Ag₂CdSiSeTe₃ (Cm, #8), -1.2% isotropic strain within the (100) plane by PET-OMat-S (machine-learned potential) (remark: without LO-TO splitting) => highest zone-center phonon 358 cm-1
HfMoSn₂S₈ (C2/m, #12), pressurized to 1 GPa by r²SCAN (remark: without LO-TO splitting) => highest zone-center phonon 343 cm-1
Mg2Cd2BeTe5 (R3m) by PBEsol (remark: without LO-TO splitting) => highest zone-center phonon 465 cm-1
RbBaSrO₆I (R3, #146) by PBEsol (remark: without LO-TO splitting) => highest zone-center phonon 672 cm-1
AuNi₂Sn (P4/mmm, #123) by HSE12+SOC (remark: without LO-TO splitting) => highest zone-center phonon 217 cm-1
Lu₄SnC₂Sb (P6̄m2, #187) by PET-OMAD-S (machine-learned potential) (remark: without LO-TO splitting) => highest zone-center phonon 482 cm-1
InAlO₃ (R3c, #161) by r²SCAN (remark: without LO-TO splitting) => highest zone-center phonon 701 cm-1
Mn₂OSe (P3m1, #156), pressurized to 1 GPa by MACE-MPA-0 (machine-learned potential) (remark: without LO-TO splitting) => highest zone-center phonon 373 cm-1
KRbLaBiSe₄ (P2/m, #10) by r²SCAN (remark: without LO-TO splitting) => highest zone-center phonon 167 cm-1
MgHg2S3 (Cc) by r²SCAN (remark: without LO-TO splitting) => highest zone-center phonon 348 cm-1
rhombohedral BaBiO3 (R-3), +1.6% uniaxial strain along [0001], other dimensions held by PET-OMat-S (machine-learned potential) (remark: without LO-TO splitting) => highest zone-center phonon 445 cm-1 [measured: unstrained BaBiO3 (monoclinic distorted perovskite, C2/m): highest zone-centre phonon = 570 cm⁻¹ (Raman scattering)]
B2 ruthenium monoaluminide (Pm3̄m, #221) by r²SCAN (remark: without LO-TO splitting) => highest zone-center phonon 323 cm-1
rock-salt titanium(IV) carbide (Fm3̄m, #225) by WC (remark: without LO-TO splitting) => highest zone-center phonon 536 cm-1
YNb₂Ru₃ (P4/mmm, #123) by PET-OMat-S (machine-learned potential) (remark: without LO-TO splitting) => highest zone-center phonon 226 cm-1
InGa₃P₃Sb (R3m, #160), +1% isotropic strain within the (0001) plane by SevenNet-0 (machine-learned potential) (remark: without LO-TO splitting) => highest zone-center phonon 343 cm-1
Sr₃Ca₃GeO₈ (C2/m, #12), +1.5% isotropic strain within the (001) plane by r²SCAN (remark: without LO-TO splitting) => highest zone-center phonon 531 cm-1